Computed values

DD-PBE0 predicts that As1 P1 Zn1 in I2_12_12_1, #24 has a calculated VBM–CBM gap of 0.9 eV.
PBE0-1/3 predicts that La2 Lu1 O6 Y1 in P-3m1, #164 has a calculated VBM–CBM gap of 4.9 eV.
OFR2 predicts that Ba2 Bi1 Cu2 F2 Sb1 in P4mm, #99 has a calculated VBM–CBM gap of 0.0 eV.
DD-r2SCANH predicts that N in P6_3/mmc, #194 (biaxially strained by +2% in the (0001) plane, cell otherwise fixed) has a calculated VBM–CBM gap of 14.7 eV. Experimentally, N2 (Pa-3) has an optical gap of 8.5 eV (film, 6 K, VUV absorption).
r²SCAN predicts that Co2 Mn1 Ni5 in Cmmm, #65 has a calculated VBM–CBM gap of 0.0 eV.
HSE predicts that Au6 In1 Sr2 in Fm-3m, #225 has a calculated VBM–CBM gap of 0.0 eV.
r²SCAN predicts that Pt2 Se6 Zr1 in C2/m, #12 has a calculated VBM–CBM gap of 0.7 eV.
HSE gives MnGe in P6/mmm (no spin) a calculated VBM–CBM gap of 0.0 eV. In the lab, MnGe (P213) shows a band gap of 0 eV (a metal, no gap).
rev-vdW-DF2 gives C2 F6 S2 Se6 Zn1 in R-3, #148 (under an applied pressure of 6 GPa) a calculated VBM–CBM gap of 0.0 eV.
HSE06+D3(BJ) predicts that Se2 Ta1 in R-3m, #166 has a calculated VBM–CBM gap of 0.0 eV. In the lab, Se2 Ta1 (2H, P63/mmc) shows a band gap of 0 eV (a metal, no gap).
GGA-PBEsol predicts that YScO3 in Pnma has a calculated VBM–CBM gap of 4.5 eV. Measurements on YScO3 (amorphous) find a band gap of 6.0 eV (film).
v2-sregTM predicts that Al3 In1 P1 Sb3 in R3m, #160 (keeping the GaAl3PSb3 lattice) has a calculated VBM–CBM gap of 0.7 eV.
r2SCAN+D3(BJ) gives Br4 C1 in I-42m, #121 (under an applied pressure of 3 GPa) a calculated VBM–CBM gap of 2.4 eV.
HSE gives Ag1 Bi1 Cl6 Cs2 in P4/mmm, #123 (P4/mmm-type order, 67% pairs of dissimilar atoms) a calculated VBM–CBM gap of 1.3 eV. In experiments on Ag1 Bi1 Cl6 Cs2 (Fm-3m), the band gap is 2.5 eV (single crystal, diffuse reflectance).
GGA-PBEsol gives ordered Al0.5In0.5 in Pmmn, #59 a calculated VBM–CBM gap of 0.0 eV.
vdW-DF-C09 predicts that As1 Mg2 Na2 P1 in P-4m2, #115 (keeping the Na2Cd2AsP lattice) has a calculated VBM–CBM gap of 1.2 eV.
r2SCANh predicts that Li2Y2SiS6 in Cc has a calculated VBM–CBM gap of 3.5 eV.
HSE predicts that N8 Ti3 Y5 in R-3m, #166 (+1.6% uniaxial deformation along [1-100], cell otherwise fixed) has a calculated VBM–CBM gap of 0.0 eV.
r2SCAN+SOC predicts that TaVGe in Imma has a calculated VBM–CBM gap of 0.0 eV.
HSE06+D3(BJ) predicts that CaZnAsI in R-3m (+3.6% shear strain between [1-100] and [0001]) has a calculated VBM–CBM gap of 1.5 eV.
LAK gives Rh1 Ru1 in P-3m1, #164 (+3% uniaxial strain parallel to [11-20]) a calculated VBM–CBM gap of 0.0 eV.
WC gives Ag2 Li2 S4 Ti1 in I-42m, #121 a calculated VBM–CBM gap of 1.7 eV.
HSE06+D3 predicts that C7H5AtO2 in P2_1, #4 has a calculated VBM–CBM gap of 3.1 eV.
SOGGA gives S1 V1 in P6_3mc, #186 (+−+− spin arrangement) a calculated VBM–CBM gap of 0.0 eV.
GGA-PBEsol gives Ag1 Pt2 Sc3 in P4/mmm, #123 a calculated VBM–CBM gap of 0.0 eV.
DD-r2SCANH gives ordered Sn0.5Ge0.5O2 in Cm, #8 a calculated VBM–CBM gap of 4.1 eV.
GGA-PBEsol predicts that S1 Se7 Sn3 Zr1 in Cm, #8 has a calculated VBM–CBM gap of 0.0 eV.
PBEsol+DMFT gives Au5 Ni4 in I4/mmm, #139 a calculated VBM–CBM gap of 0.0 eV.
HSE predicts that Ag2 Ba1 Se4 Sn1 in P2, #3 (remark: doubtful: the cells may differ in a second way, such as a distortion that only some of them made, so their differences needn't come from the stated change) has a calculated VBM–CBM gap of 0.3 eV. Measurements on Ag2 Ba1 Se4 Sn1 (orthorhombic, I222) find a band gap of 1.42 eV.
GGA-PBEsol predicts that Li4CdP2 in R-3m has a calculated VBM–CBM gap of 0.6 eV.
DFT-LDA gives I3 Sb1 in P-31m, #162 a calculated VBM–CBM gap of 1.7 eV. In experiments on I3 Sb1 (R-3), the band gap is 2.2 eV.
vdW-DF-cx predicts that Cd3 Mg2 O6 Zn1 in P2/m, #10 has a calculated VBM–CBM gap of 0.2 eV.